DFT results

At the DFT-r2SCAN level, SrCd₂As₂ (P3̄m1) shows a net magnetization of 0.00 μB/atom.
At the r²SCAN+rVV10 level, cobaltous chloride (P4₂/nmc) shows a net magnetization of 0.00 μB/atom.
At the DFT-r2SCAN level, Be2NbN3 (P-3m1) shows a net magnetization of 0.00 μB/atom.
According to DFT-r2SCAN, a (111)-oriented surface of B2 ScIr (Pm3̄m) has a vacuum work function of 3.79 eV.
According to DFT-r2SCAN, BeB₂O₄ (Cc) has an average volume per atom of 7.1 Å^3/atom.
According to DFT-r2SCAN, RaCuMn₂O₆ (Cm) has an average volume per atom of 13.9 Å^3/atom.
According to DFT-r2SCAN, NiSiAs (P21/c) has a calculated density of 6.08 g/cm³, a formation energy with respect to competing phases of 102 meV per atom, an energy of cohesion of 4.30 eV atom⁻¹ and a total density of states (TDOS) at EF of 0.09 per eV per atom.
According to a Pourbaix diagram (r²SCAN+rVV10, with tabulated energies of ions and oxides), defect pyrochlore PbRuO₃ has a maximum percentage of non-O, non-H atoms lost to dissolution or gas evolution over pH 5 to 9 and potentials of 0.6 to 1 V of 50 %, a product-to-parent volume ratio for oxygen-bearing solids formed at the maximum decomposition driving force over pH 5 to 9 and 0.6 to 1 V of 0.5 and a maximum Pourbaix decomposition energy over pH 5 to 9 and 0.6 to 1 V of 0.14 eV atom⁻¹.
According to DFT-HSE06, Rb₂LiRhBr₆ (Pnnm) has a calculated bandgap energy of 2.95 eV.
At the r²SCAN+rVV10 level, Ba₃Sn₂O₅(OH)₄ (C2) shows an average volume per atom of 12.1 Å^3/atom.
At the r²SCAN+rVV10 level, MnGaI (P3̄m1) (remark: the magnetic order is undecided) shows a net magnetization of 0.00 μB/atom.
According to DFT-PBE, orthorhombic perovskite barium metatitanate has a net magnetization of 0.00 μB/atom.